First-principles data

wurtzite AlN in P63mc, +0.5% biaxial strain in the (0001) plane | MEAM (force field) | volume: 10.5 Å³ per atom [experimental value: unstrained AlN (P63mc): volume 10.43 Å³/atom (diffraction)]
CuCo2O2S2 in Imma | SevenNet-0 (machine-learned potential) (remark: doubtful: it relaxed to a cell whose proportions differ from the given one's by over 8%) | volume: 11.2 Å³ per atom
NbSSeTaTe<sub>2</sub> in P3m1, trigonal, under 2 GPa | rev-vdW-DF2 | volume: 22.8 Å³ per atom
CuRu<sub>7</sub> in P4/mmm, tetragonal | DFT-LDA | volume: 13.2 Å³ per atom
Al<sub>2</sub>O<sub>3</sub> in R3m, rhombohedral | PET-OMat-S+D3(BJ) (machine-learned potential) | volume: 9.1 Å³ per atom [experimental value: Al2O3 (R-3c): volume 8.49 Å³/atom (298 K, diffraction)]
HfTi3N4 in C2/m, +2.4% biaxial strain in the (100) plane | GGA-PBE | volume: 10.5 Å³ per atom
HLi<sub>4</sub>N in I4<sub>1</sub>/a, tetragonal | GGA-PBEsol | volume: 9.5 Å³ per atom [experimental value: volume 9.79 Å³/atom (293 K, diffraction)]
F<sub>6</sub>HgRb<sub>2</sub>Ru in Fm-3m, cubic | SevenNet-l3i5 (machine-learned potential) | volume: 22.4 Å³ per atom
Ni<sub>9</sub>PdPt<sub>2</sub> in Cmmm, orthorhombic | GGA-PBE | volume: 12.2 Å³ per atom
FeO<sub>2</sub>Sr in P4/mmm, tetragonal | r²SCAN | volume: 13.7 Å³ per atom [experimental value: volume 13.84 Å³/atom (diffraction)]
3R-MoSSe in R3m | GFN1-xTB (tight binding) (remark: doubtful: it relaxed to a cell whose proportions differ from the given one's by over 8%) | volume: 18.8 Å³ per atom
O<sub>6</sub>Si<sub>2</sub>Ti in C2, monoclinic | RPBE | volume: 15.3 Å³ per atom